Computed values

formula	system	functional	volume [Å³ per atom]	experimental value
WC-type NbN	-2% biaxial strain in the (10-10) plane	PET-OMat-S (machine-learned potential)	11	unstrained NbN (P-6m2): volume = 10.44 Å³/atom (diffraction)